{"compound": "trigonal CaMg2AsBi", "space_group": "#156", "method": "DFT-PBEsol", "bulk modulus [GPa]": 45}
{"compound": "tetragonal FeCoNi", "space_group": "#107", "method": "MACE-MPA-0 (machine-learned potential)", "bulk modulus [GPa]": 173, "experiment": "FeCoNi (alloy, Fm-3m): bulk modulus 177 GPa (from single-crystal sound velocities)"}